Calculated properties

Crystal	Space group	System	Method	Remark	Result	measured
BaSr2Ti3O9	P4/mmm	+1% biaxial strain in the (100) plane	rigid-ion Morse (force field)	-	strain energy 1.731 meV atom⁻¹; average in-plane normal stress (+ tensile, − compressive) 2.240 GPa	-
Sc2Co3Al	P63/mmc	-	LDA	-	electronic density of states near the Fermi level (within about 0.4 eV) 1.192 states/eV per atom	-
tetragonal CsAgCdTe2	I-4m2	-	GGA-PBEsol	-	193 nm extinction coefficient 1.971	-
trigonal WSSe	P3m1	(0001) biaxial strain, ε = +0.75%	HSE06+D3	-	theoretical E_g (direct) 1.077 eV; m_h* (harmonic average over directions) 0.774 m₀; strain energy 1.772 meV atom⁻¹; average in-plane normal stress (+ tensile, − compressive) 2.066 GPa	WSSe (alloy, P63/mmc): optical gap 1.77 eV (1 layer, micro-photoluminescence peak)
CdZrN2	I41/amd	-	DD-RSH-CAM	-	theoretical E_g (direct) 2.514 eV	-
monoclinic CsGaSe2	C2/c	-	GGA-PBEsol	-	K_0 14 GPa	-
orthorhombic GaSeS	Pmna	-	r²SCAN	-	theoretical E_g (direct) 2.298 eV	-
hexagonal SrPd3Cu2	P6/mmm	-	PET-OMat-S (machine-learned potential)	without LO-TO splitting	highest phonon wavenumber at q = 0 (without LO–TO splitting) 246 cm-1	-